At the r²SCAN+rVV10 level, RbAgCrO4 [Cmcm] shows a ΔH$_f$ of -1.65 eV per atom.
According to r2SCAN, K2Ra [P63/mmc] has a V/N of 75.2 Å^3/atom.
At the r2SCAN level, HgAuMg$_4$ [Pmc2$_1$, orthorhombic] shows a net spin moment of 0.00 μB per atom.
According to r2SCAN, PtTe [R-3m, rhombohedral] has an electrical resistivity at 300 K of 24.9 μΩ·cm.
According to r2SCAN, InTi$_2$B$_2$ [P-6m2, hexagonal] has a ΔH$_f$ of -0.80 eV per atom.
According to r2SCAN, Rh$_2$Li$_3$H$_6$ [I4/mmm, tetragonal] has a calculated density of 4.26 g/cm^3, an E$_{compound}$ − E$_{competing}$ phases of 55 meV atom⁻¹, a cohesive energy of the solid of 3.07 eV per atom and an electronic DOS g(E$_F$) of 0.22 per eV per atom.
According to r2SCAN, AcCa$_2$HF$_6$ [Imm2, orthorhombic] has a calculated density of 5.25 g/cm^3 and a cohesive energy of the solid of 5.34 eV per atom.
According to r2SCAN, sodium lithium sulfate (NaLiSO$_4$) [Pnma, orthorhombic] has a V/N of 11.8 Å^3/atom. In the lab, NaLiSO4 (P31c) shows a volume of 11.83 Å³/atom (296 K, diffraction).
According to r2SCAN, NaCuCO3 [P21/m] has a ΔH$_f$ of -1.43 eV per atom.
At the HSE06, on the structure from r²SCAN+rVV10, of the electrons alone, at long wavelengths level, SiB$_2$O$_5$ [R32, rhombohedral] shows a refractive index n (HSE06) of 1.420 and an optical birefringence from the HSE06 hybrid functional of 0.079.
According to HSE06, potassium tetracyanopalladate (K$_2$Pd(CN)$_4$) [C2/m, monoclinic] has an ε$_s$ of 4.5.
According to PBEsol, In$_2$MgLi [I4/mmm, tetragonal] (wavelength: 250, thickness: 10) has a color coordinate b* of -1, a chroma C* of 2, an α$_{sol}$ (flat surface) of 19 %, a visible light transmission (VLT) at 10 nm film thickness of 25 %, a photon-energy span of the hyperbolic band of 0.00 eV and a reflectivity difference ΔR between polarisations at λ = 250 nm of 6 points.
According to r²SCANh, RhKO$_2$ [R-3m, rhombohedral] has a V/N of 12.4 Å^3/atom.
According to r²SCAN+rVV10, beryllium difluoride (BeF$_2$) [P6$_3$mc, hexagonal] has a net spin moment of 0.00 μB per atom.
At the r2SCAN level, PaLaO$_4$ [R-3m, rhombohedral] shows a calculated density of 8.48 g/cm^3 and a cohesive energy of the solid of 7.60 eV per atom.
At the LDA level, AlCd$_2$Li$_2$ [R-3m, rhombohedral] (compare: elements) shows a volume in the local-density approximation of 16.59 Å^3/atom and an energy of formation ΔE$_f$ (DFT-LDA) of -0.232 eV per atom.
According to r²SCAN+rVV10 with independent particles and r²SCAN+rVV10's gap, CsYZnTe3 [Cmcm] (gap: own, wavelength: 2000, thickness: 500) has a high-frequency dielectric constant ε$_∞$ in the independent-particle approximation of 6.79.
At the HSE06 level, 2H-NbLiS$_2$ [P6$_3$/mmc, hexagonal] shows a computed smallest direct band-gap energy E$_g$,dir of 1.95 eV.
According to r2SCAN, half-Heusler CdLiSb has a ΔH$_f$ of -0.26 eV per atom.
According to r²SCAN with spin-orbit coupling, Bi$_3$TeBr [R3m, rhombohedral] has a r2SCAN+SOC band gap of 0.00 eV and a topologically nontrivial band gap (r2SCAN) of 0.00 eV.
According to r2SCAN, NbS2Br2 [C2/m] has an electron band mass of 1.41 mₑ.
At the r²SCAN+rVV10 level, NaAsTe2 [R-3m] shows a min. optical phonon freq. (Γ point) of 70 cm-1 and a highest phonon frequency at Γ with the non-analytical term correction of 197 cm-1.
According to HSE06, InTl$_2$NaF$_6$ [Fm-3m, cubic] (remark: without LO-TO splitting) has an ω$_{max}$(Γ) of 499 cm-1.
At the PBEsol level, Ga$_2$Zr [Imma, orthorhombic] shows a net spin moment of 0.00 μB per atom.